Calculated properties

Formula; Symmetry; System; experimental value; Functional; Computed min. direct gap [eV]
aluminium antimonide (AlSb); F-43m; [110] axis strained uniaxially by -3%; unstrained AlSb (F-43m): smallest direct gap = 2.3 eV (300 K); PBE; 1.154
zinc blende carborundum; -; under 4 GPa pressure; SiC (cubic, F-43m) at ambient pressure: smallest direct gap = 6.0 eV (300 K); GW (G₀W₀@PBE); 5.650
tetragonal barium dioxide; -; +2.4% (001) biaxial strain, out-of-plane dimension fixed; -; PBE0@PBE; 4.587
defect chalcopyrite cadmium selenogallate; I-4; -; smallest direct gap = 2.41 eV (optical absorption); HSE06@PBE; 2.263
AlBN2; P-4m2; shear strain of +4.5% between the [001] and [100] directions; -; GW (G₀W₀@PBE); 4.548
zinc blende ZnSe; F-43m; +1.5% (001) biaxial strain, out-of-plane dimension fixed; unstrained ZnSe (F-43m): band gap = 2.6 eV (300 K); PBEsol; 1.080
2H-copper(I) gallium oxide; P6_3/mmc; -; CuGaO2 (Pna21): optical gap = 1.47 eV (at an unstated temperature, by diffuse reflectance, on a powder); PBE0; 4.569
RbO; P6_3/mmc; -; -; rev-vdW-DF2; 2.222
MgO; Fm-3m; -; band gap = 8.0 eV (NaCl type); HSEsol; 6.406
GaAl2Sb2As; I-4m2; -; -; HSE06@PBE; 1.077
ordered AlSe0.5S0.5; R3m; in the unit cell of Ga2SeS; -; HSE06@PBE; 2.846
dipotassium hexafluorostannate (K2SnF6); Fm-3m; -; -; HSE06@PBE; 7.927